Simulation summary

revPBE run on ordered W₀.₈Mo₀.₂N (space group P6̄m2, hexagonal), uniaxial [0001] strain of +3%, laterally clamped finished: density of states within about 0.2 eV of the Fermi energy = 0.589 states/eV per atom
vdW-DF2 run on Cs1 I3 Pb1 (space group Pm3̄m, cubic), same cell size and shape as CsPbBr₃ finished: calculated energy gap = 1.12 eV
DFT-PBE run on Mn2AuIn (space group P4/mmm), -2% biaxial strain in the (110) plane finished: V/N = 16.8 Å3/atom
DFT-PBE run on HfSnTe4, sheet (remark: doubtful) finished: work function Φ = 5.15 eV
HSE06@PBE run on ordered Hf₀.₂₅Zr₀.₇₅O₂ (space group I4̄2m, tetragonal), at 3 gigapascals finished: calculated energy gap = 6.17 eV
DFT (LDA) run on O1 Sn1 (space group Pmn2₁, orthorhombic) finished: calculated energy gap = 1.36 eV; vs measured: O1 Sn1 (P4/nmm): band gap 0.7 eV
RPBE run on Al2 La1 Lu1 O6 (space group P4/mmm, tetragonal) finished: electron effective mass = 0.57 m_e
LAK run on LiMgPt4 (space group P-6), +2.4% biaxial strain in the (0001) plane finished: calculated energy gap = 0.00 eV
DFT-PBEsol run on Hf1 Mo1 Si6 Zr1 (space group P2, monoclinic) finished: mean distance between the hafnium site and the 10 closest atoms = 2.743 Å
PBE+D3(BJ) run on 3R-GaSe (remark: without LO-TO splitting) finished: ω_max(Γ) = 309 cm⁻¹; vs measured: highest zone-centre phonon 307.4 cm⁻¹ (γ, single crystal, 298 K, A1 mode, Raman scattering)
DFT-r2SCAN run on Ni3 Te8 V1, 2D sheet, in-plane strain: +0.75%, biaxial finished: work function Φ = 4.65 eV
DFT-PBEsol run on Os1 Sb1 Se1 (space group P2₁/c, monoclinic), biaxially strained by +2.4% in the (001) plane finished: V/N = 20.4 Å3/atom
DFT-PBEsol run on Mg2 Pt1 (space group Fm3̄m, cubic) finished: C44 = 23.05 GPa
PBEsol+D3(BJ) run on Cd1 S2 Se1 Zn2 (space group P3m1, trigonal), same cell size and shape as MgZn₂S₂Se finished: calculated direct band gap = 1.425 eV
PET-OMat-S (machine-learned potential) run on monoclinic ZrO2 (space group P21/c) finished: V/N = 12.0 Å3/atom; vs measured: volume 11.70 Å³/atom (diffraction)
DFT-PBE run on Pt3 S1 Se5, 2D sheet, same cell size and shape as Sn₃SSe₅ (remark: doubtful) finished: ionisation energy = 5.83 eV
DFT-PBE run on Li1 Mg14 Zr1 (space group Amm2, orthorhombic) finished: density of states within about 0.4 eV of the Fermi energy = 0.501 states/eV per atom
r2SCAN+rVV10 run on Ag1 Co1 (space group P6̄m2, hexagonal), [11̄00] axis strained uniaxially by -3.6% finished: calculated energy gap = 0.00 eV
vdW-DF-cx run on Mg3Cd3Zn2S8 (space group C2/m), at 1.5 GPa finished: V/N = 18.0 Å3/atom
DFT (LDA) run on ordered Ge₀.₅Sn₀.₅Se₂, 2D sheet finished: average nearest-neighbor distance = 2.576 Å, thickness d from the bottommost to the topmost atom = 3.114 Å, lattice constant a = 3.662 Å, unit cell dimension b = 6.355 Å, mean distance between the germanium site and the 6 closest atoms = 2.564 Å
PBE+D3(BJ) run on Hf1 Pt1 S4 (space group C2/m, monoclinic) finished: hole eff. mass (directional harmonic avg.) = 0.870 m_e
DFT-PBEsol run on Co2 Mo1 (space group Fd3̄m, cubic) finished: total magnetic moment per atom = 0.38 μB/atom
HSE06@PBE run on Al1 As3 Sr3 (space group Cmce, orthorhombic) finished: calculated energy gap = 1.66 eV
DFT-r2SCAN run on O7 Rb6 V2 (space group P2₁/c, monoclinic) finished: largest atomic spin magnetic moment = 0.870 Bohr magnetons